We ran a learned potential, Reuss's bound at 300 K, on a structure that the potential relaxed and DFT didn't on Li₄ZnP₂ [Pmm2] and found that its bulk modulus in the Reuss approximation at room temperature computed with a machine-learned force field is 48.7 GPa. When Cu4HgP2 [P42/mnm] is calculated with a learned potential, Reuss's bound at 300 K, on a structure that the potential relaxed and DFT didn't, the bulk modulus in the Reuss approximation at room temperature computed with a machine-learned force field is 102.8 GPa. We ran a learned potential, Reuss's bound at 300 K, on a structure that the potential relaxed and DFT didn't on BaCu₂Ge₂O₇ [Pnma] and found that its bulk modulus in the Reuss approximation at room temperature computed with a machine-learned force field is 80.6 GPa. We ran a learned potential, Reuss's bound at 300 K, on a structure that the potential relaxed and DFT didn't on NiAs-type VP and found that its bulk modulus in the Reuss approximation at room temperature computed with a machine-learned force field is 152.3 GPa. When MgZr [Pm3̄m] is calculated with PET-OMAD, Reuss's bound at 300 K, on a structure that the potential relaxed and DFT didn't, the bulk modulus in the Reuss approximation at room temperature computed with a machine-learned force field is 65.7 GPa. When Mo4PdP5 [P63/mmc] is calculated with a learned potential, Reuss's bound at 300 K, on a structure that the potential relaxed and DFT didn't, the bulk modulus in the Reuss approximation at room temperature computed with a machine-learned force field is 203.9 GPa. When HfO [P6̄2m] is calculated with PET-OMAD, Reuss's bound at 300 K (on a structure that the potential relaxed and DFT didn't), the bulk modulus in the Reuss approximation at room temperature computed with a machine-learned force field is 242 GPa. We ran a learned potential, Reuss's bound at 300 K, on a structure that the potential relaxed and DFT didn't on NaBa₂LuSi₂O₈ [C2/c] and found that its bulk modulus in the Reuss approximation at room temperature computed with a machine-learned force field is 81.8 GPa. When La₂Ni₃CuP₄ [P4̄m2] is calculated with a learned potential, Reuss's bound at 300 K, on a structure that the potential relaxed and DFT didn't, the bulk modulus in the Reuss approximation at room temperature computed with a machine-learned force field is 126.1 GPa. When SrHgPb [P63mc] is calculated with PET-OMAD, Reuss's bound at 300 K (on a structure that the potential relaxed and DFT didn't), the bulk modulus in the Reuss approximation at room temperature computed with a machine-learned force field is 28 GPa. When LiNiGa₂ [Fm3̄m] is calculated with a learned potential, Reuss's bound at 300 K, on a structure that the potential relaxed and DFT didn't, the bulk modulus in the Reuss approximation at room temperature computed with a machine-learned force field is 88.1 GPa. When Zn₁₇V₆O₃₂ [P1̄] is calculated with a learned potential, Reuss's bound at 300 K, on a structure that the potential relaxed and DFT didn't, the bulk modulus in the Reuss approximation at room temperature computed with a machine-learned force field is 127 GPa. When Cd2SiO4 [Fddd] is calculated with a learned potential, Reuss's bound at 300 K, on a structure that the potential relaxed and DFT didn't, the bulk modulus in the Reuss approximation at room temperature computed with a machine-learned force field is 123.5 GPa. Experimentally, it has a bulk modulus of 119.2 GPa (single crystal, 298 K, single-crystal X-ray diffraction in a diamond-anvil cell to 9.51 GPa). We ran a learned potential, Reuss's bound at 300 K, on a structure that the potential relaxed and DFT didn't on Ir₅Cu₂SiB₂ [P4/mbm] and found that its bulk modulus in the Reuss approximation at room temperature computed with a machine-learned force field is 270.4 GPa. We ran PET-OMat, Reuss's bound at 300 K (on a structure that the potential relaxed and DFT didn't) on LaRuGeSi [Cmcm] and found that its bulk modulus in the Reuss approximation at room temperature computed with a machine-learned force field is 91 GPa. We ran PET-OMat, Reuss's bound at 300 K (on a structure that the potential relaxed and DFT didn't) on Al₃VO₇ [R3m] and found that its bulk modulus in the Reuss approximation at room temperature computed with a machine-learned force field is 153 GPa.